Within r²SCAN, Sr₂Ag₁₂Al₅ (space group R3̄m) is found to have a nearest neighbours (Al–Al) of 2.66 Å, a nearest neighbours (Ag–Al) of 2.68 Å and a nearest neighbours (Sr–Ag) of 3.36 Å.

Within r²SCAN, w-BN is found to have a gap slope with pressure of -4.7 meV/GPa, a calculated gap slope with log volume of 1.83 eV, a calculated least direct gap slope with log volume of -5.23 eV and a hydrostatic bulk modulus of 392 GPa. As measured, it has a bulk modulus of 400 GPa (wurtzite, 300 K). As measured, BN (P63/mmc) has a pressure slope of the gap of -36 meV/GPa (for the indirect gap, from the optical absorption edge).

MgCoRhAl (space group F4̄3m) was studied in r²SCAN, where its states at the Fermi level per eV per atom of its element (Co 3d) equals 0.40, its states at the Fermi level per eV per atom of its element (Rh 4d) equals 0.20 and its states at the Fermi level per eV per atom of its element (Al 3p) equals 0.26.

Within r2SCAN+rVV10, KSbSeS (space group P-1) is found to have a band centre from the valence band top (filled shells, Se 4p) of -1.85 eV, an electrons per atom (filled shells, S 3p) of 4.8 and a band centre from the valence band top (filled shells, S 3p) of -2.23 eV.

Within r²SCAN, Ni4Pt5 (space group C2/m) is found to have a states at the Fermi level per eV per atom of its element (Ni 3d) of 1.40 and a states at the Fermi level per eV per atom of its element (Pt 5d) of 0.67.

NiAs-type PtSn (space group P6₃/mmc) was studied in r²SCAN, where its formation energy equals -0.61 eV per atom. In the lab, it shows a formation enthalpy of -117.2 kJ/mol (298 K, direct calorimetry).

Within r²SCAN, Dy(SO₄)F (space group Pnma) is found to have a volume of 13.1 Å³ per atom.

K₃Bi₂V₃O₁₂ (space group C2/c) was studied in r2SCAN shifted to the HSE06 gap, where its onset of direct absorption at 1 per μm equals 4.17 eV, its calculated onset above band gap equals 0.02 eV, its onset of direct absorption at 10 per μm equals 4.28 eV, its direct absorption at 589 nm equals 0.00 per μm and its efficiency of an ideal solar cell 0.5 μm thick by direct absorption equals 0.0 %.

Within r²SCAN, Mg₂Ag₇Sn₂Sb (space group Cmmm) is found to have a nearest neighbours (Mg–Ag) of 2.83 Å, a nearest neighbours (Ag–Sn) of 2.86 Å and a nearest neighbours (Ag–Sb) of 2.96 Å.

Within r²SCAN, BaSrMg2Sn2 (space group P-3m1) is found to have a unscreened plasma energy of free electrons of 1.52 eV, a least unscreened plasma energy over polarisations of 1.43 eV, a lowest plasmon of 10.72 eV, an interband onset of 0.52 eV, a sunlight absorbed by an opaque piece of 51 % and a daylight through a 10 nm film of 23 %.

Ba₂GeO₄ (space group P2₁/m) was studied in r²SCAN, where its elastic constant (C11) equals 83.2 GPa, its elastic constant (C12) equals 32.4 GPa, its elastic constant (C13) equals 49.3 GPa, its elastic constant (C22) equals 69.8 GPa, its elastic constant (C23) equals 42.1 GPa and its elastic constant (C33) equals 87.7 GPa.

YCu4In (space group F-43m) was studied in r²SCAN, where its bulk modulus equals 116 GPa.

CoNiPd₄ (space group C2/m) was studied in r²SCAN, where its resistivity times mean free path along worst axis equals 33.7 ×10⁻¹⁶ Ω m².

MnRh4Zn5 (space group C2/m) was studied in r²SCAN, where its states at the Fermi level equals 0.21 per eV per atom.

Within r²SCAN, quaternary Heusler MnCoNiAl is found to have a mean Bader charge (Mn) of 0.49 e, a mean Bader charge (Co) of -1.08 e, a mean Bader charge (Ni) of -1.26 e and a mean Bader charge (Al) of 1.84 e.

Rb2PbGeI6 (space group Fm-3m) was studied in r2SCAN+rVV10, where its band centre from the valence band top (filled shells, Ge 4s) equals -7.32 eV, its electrons per atom (filled shells, Ge 4p) equals 1.9, its electrons per atom (filled shells, I 5p) equals 5.4 and its band centre from the valence band top (filled shells, I 5p) equals -2.42 eV.